Computed values

Within DFT-HSE06, beta-TaNO(110) (thickness t = 7.0 Å) is found to have an ionization energy of 6.04 eV.
ε-InSe (P-6m2) was studied in DD-RSH-CAM, where its theoretical widest gap near the Fermi level equals 1.415 eV and its theoretical gap between filled and empty levels equals 1.415 eV. Measurements on InSe (P-6m2) find a band gap of 1.31 eV (4 K, near-band-edge photoluminescence peak).
Within DFT-PBEsol, MgCu₂SnTe₄ (P-42m, #111) is found to have a bulk modulus of 49 GPa.
Within PBEsol+DMFT, Co₄Pt₅ (I4/mmm, #139) is found to have a largest lasting moment of a d shell in the paramagnet of 1.339 μB and a largest instantaneous moment of a d shell of 1.828 μB.
Within DFT-PBEsol, YRu₄Sn₆(001) (I-42m, #121) (thickness t = 9.8 Å) is found to have a density of states within about 0.2 eV of the Fermi level of 0.662 states/eV per atom.
Within EAM (force field), the (100) surface of NiAgCu5 (I4mm) (6.6 Å film) is found to have a surface energy of 1.58 J/m2.
MoAl₄ (I4/m, #87) was studied in DFT-HSE06, where its density of states within about 0.2 eV of the Fermi level equals 0.410 states/eV per atom.
Within DFT-HSE06, the (010) surface of CsCNSe (Pnma) (12.7 Å film) is found to have an electron affinity of 1.12 eV.
Zr₃Hf₂TiPd₆ (Cmmm, #65) was studied in DFT-PBEsol, where its bulk modulus equals 151 GPa.
Within r²SCAN+rVV10, the point defect C_O in scheelite-type zirconium orthosilicate (on 1 of 16 sublattice sites) is found to have a net spin moment of the cell of 2 μB and a largest spin moment on one atom of 0.932 μB.
The (100) surface of USiS (P4/nmm) (7.4 Å film) was studied in DFT-PBEsol, where its surface energy equals 1.64 J/m2.
Pb substituting for Cd in cinnabar-type CdTe (P3121) (1 in 12) was studied in DFT-r2SCAN, where its lattice constant a equals 4.559 Å, its lattice constant c equals 10.62 Å, its mean distance from the doped site to its 4 nearest neighbours equals 3.160 Å and its change in volume per atom equals 0.751 %.
CsAlTe₂ (C2/c, #15) was studied in DFT-r2SCAN, where its elastic Debye temperature equals 113.5 K.
Within PET-OMat-S (machine-learned potential), ordered NaSbSe₁.₅S₀.₅ (Pm, #6) is found to have a volume of 25.7 Å³/atom.
Within DFT-HSE06, the neutral point defect V_Ag in LaAg₃Zn₂ (P6/mmm, #191) (supercell size: 36 atoms) is found to have a density of states within about 0.4 eV of the Fermi level of 0.478 states/eV per atom.
Within HISS, ordered Mg₀.₂₅Cd₀.₇₅S₀.₃₇₅Se₀.₆₂₅ (Cm, #8) is found to have a theoretical widest gap near the Fermi level of 2.371 eV and a theoretical gap between filled and empty levels of 2.371 eV.
Within DFT-r2SCAN, the point defect Ir_Si in Si₂CN₄ (Aea2, #41) (12.5% Ir-doped) is found to have a net spin moment of the cell of 1 μB and a largest spin moment on one atom of 0.398 μB.
The (010) surface of SiC (Amm2) (9.4 Å film) was studied in HISS, where its work function equals 4.56 eV. Experimentally, SiC (phase not stated) has a work function of 3.5 eV (effective Richardson value, thermionic emission).
The (010) surface of Ag3SeF2 (Immm) (5.2 Å film) was studied in DFT-PBEsol (remark: doubtful), where its work function equals 5.23 eV.
Within GFN1-xTB (tight binding), TaWMo2S8 (Pm) is found to have a density of states within about 0.4 eV of the Fermi level of 0.364 states/eV per atom.
Au₃Cu₂ (C2/m, #12) was studied in DFT-r2SCAN, where its shortest distance between two atoms equals 2.658 Å.
A neutral Te-on-Zn antisite (next to 3 Se and 1 Te) in Zn2SeTe (P3m1) (36-atom cell) was studied in DFT-HSE06, where its theoretical widest gap near the Fermi level equals 1.277 eV and its theoretical gap between filled and empty levels equals 1.277 eV. Experimentally, undoped ZnSe0.5Te0.5 (alloy, F-43m) has a band gap of 2.12 eV.
The point defect Sb_P (site 2 of 5) in a sheet of AsP₅ (on 1 of 25 sublattice sites) was studied in TASK (remark: doubtful), where its electron affinity equals 3.80 eV.
Within DFT-HSE06, the (11-20) surface of SnGe4SSe4 (R3m) (5.9 Å film) is found to have an ionization energy of 5.32 eV.
Within WC, the (101) surface of RhPtCu4 (P4/mmm) (10.5 Å film) (remark: doubtful: it includes the strain energy of another functional's geometry) is found to have a surface energy of 2.06 J/m2.
BaAuO₂(110) (C2/m, #12) (thickness t = 14.7 Å) was studied in PBEsol+D3(BJ), where its work function equals 4.99 eV.
SrLaAgIn(110) (F-43m, #216) (thickness t = 8.2 Å) was studied in DFT-PBEsol (remark: doubtful), where its density of states within about 0.2 eV of the Fermi level equals 0.842 states/eV per atom.
Ni3Ti-type TiPt₃ was studied in DFT-HSE06, where its density of states within about 0.4 eV of the Fermi level equals 0.246 states/eV per atom.
The neutral point defect V_Sn (site 2 of 5) in Sn₅Ge₃Si₄ (Pm, #6) (supercell size: 24 atoms) was studied in r²SCAN+rVV10, where its density of states within about 0.4 eV of the Fermi level equals 0.233 states/eV per atom.
Within MACE-MPA-0 (machine-learned potential), MgLa₃Y₂ (P4/mmm, #123) is found to have a volume of 33.9 Å³/atom.
ErCoSi2 (Cmcm) was studied in vdW-DF2 (remark: doubtful: it includes the strain energy of another functional's geometry), where its energy of formation equals -0.43 eV/atom.
Within r²SCAN+rVV10, the point defect Sb_Pd in PdSiS₃ (C2/m, #12) (on 1 of 6 sublattice sites) is found to have a theoretical gap between filled and empty levels of 0.066 eV.